Crystal, Space group, Case, Method, Remark, Result, experiment
Y2GeS, R-3m, -, r²SCAN+rVV10, -, shear modulus of elasticity 49 GPa; Young's modulus 121 GPa, -
Cr2Sn2S5, "C2/m, no. 12", -, r²SCAN+rVV10, -, volumetric mass density 4.05 g/cc; energy relative to the most stable decomposition products 61 meV/atom; crystal binding energy relative to isolated atoms 4.07 eV per atom, -
SmCrCoSi2, "P4/nmm, no. 129", "double counting: fixed, bands: pbesol, kelvin: 600", "PBEsol+DMFT at 600 K with a fixed double counting, paramagnetic", 4f levels left out; 4f moments left out, paramagnetic DMFT band gap 0.0 eV; long-time μ_loc (DMFT) 2.63 Bohr magnetons; DMFT instantaneous local magnetic moment 3.17 Bohr magnetons, -
Ni2Fe10O15(SeO3)2, "R32, no. 155", -, the RPA on the spins' coupling (on r²SCAN+U's orbitals), -, RPA ferromagnetic stabilization energy -217 meV per magnetic atom, -
MgHfMn2, P4/mmm, -, r²SCAN, the magnetic order is undecided, maximum atomic magnetic moment μ_max 3.85 Bohr magnetons; net magnetization 0.00 T; modulus of the electron spin polarization P(EF) 0.00 %; energy of the lowest non-ferromagnetic order relative to the ferromagnetic state -1 meV per magnetic atom, -
Co2GaB, Amm2, -, r²SCAN, -, cell volume per atom 10 Å³ per atom, -
Ag3InGeO5, P21/m, -, r²SCAN+rVV10, -, volumetric mass density 7.46 g/cc; energy relative to the most stable decomposition products 21 meV/atom; crystal binding energy relative to isolated atoms 4.15 eV per atom, -
CaCu3SnTc3O12, "R-3, no. 148", -, r²SCAN+U, -, calculated band gap 0.6 eV, -
PuFe2, "Fd-3m, no. 227", -, r²SCAN, -, maximum atomic magnetic moment μ_max 5.18 Bohr magnetons; net magnetization 0.25 T; modulus of the electron spin polarization P(EF) 80 %; energy of the lowest non-ferromagnetic order relative to the ferromagnetic state -376 meV per magnetic atom, "ordered moment 1.47 μB (cubic Laves phase (MgCu2 type), for Fe, neutron diffraction or Mössbauer), saturation moment per atom 0.767 μB (C15 Laves (MgCu2 type))"
(01-13)-oriented ScMo2Re2C4 surface, "P-3m1, no. 164", -, r²SCAN, -, work function φ 4.0 eV, -
chromium(II) sulfide, "P63/mmc, no. 194", -, r²SCAN, -, transport spin polarization for the optimal current direction 0.00 %; maximum altermagnetic spin splitting 0.00 eV; mean altermagnetic band splitting 0.000 eV; energy by which the lowest altermagnetic ordering is favored over its best non-AM competitor -170.3 meV per magnetic atom, -
PbYAuO5, "P212121, no. 19", no spin, r²SCAN+rVV10, -, calculated band gap 1.4 eV, -
CsVF3, "P63/mmc, no. 194", temperature: 300, r²SCAN, -, "Γ_4ph/Γ_total of heat-carrying phonons at 300 K (r2SCAN, BTE) 31.0 %; phonon mean free path at 50% cumulative lattice thermal conductivity at 300 K (BTE, r2SCAN) 3.8 nm", -
La2NiMnO6, R-3, -, r²SCAN+U, -, total magnetic moment per atom 0.2 μB/atom, "La2NiMnO6 (B-site ordered monoclinic double perovskite, P21/c): saturation moment per atom 0.425 μB (ceramic, 10 K, SQUID-VSM magnetometry)"
ZnGa2GeN4, "Pc, no. 7", -, r²SCAN, -, total magnetic moment per atom 0.0 μB/atom, -
nickel phosphate, "P21/c, no. 14", -, r²SCAN, -, shear modulus of elasticity 43 GPa; Young's modulus 111 GPa, -
Mg2BeSi3N6, "Cc, no. 9", -, r²SCAN, -, total magnetic moment per atom 0.0 μB/atom, -
Ti4AlC3, P63/mmc, -, r²SCAN, -, calculated band gap 0.0 eV, -
(100)-oriented NdW2O7 surface, "Cmcm, no. 63", -, r²SCAN, -, work function φ 6.2 eV, -
Co12Rh3Pt, "Imm2, no. 44", -, r²SCAN, -, compression modulus 231 GPa, -
YRuGaSb3, "P4/nmm, no. 129", -, r²SCAN+rVV10, -, total magnetic moment per atom 0.0 μB/atom, -
Ca2Y2O5, "P21/m, no. 11", -, r²SCAN, -, volumetric mass density 4.48 g/cc; energy relative to the most stable decomposition products 65 meV/atom; crystal binding energy relative to isolated atoms 6.47 eV per atom, -
Sm2Au10Al13, "I-4m2, no. 119", -, r²SCAN, 4f moments left out, total magnetic moment per atom 0.0 μB/atom, -
L-antimony(III) oxyfluoride, "Pnma, no. 62", -, r²SCAN, -, shear modulus of elasticity 8 GPa; Young's modulus 21 GPa, -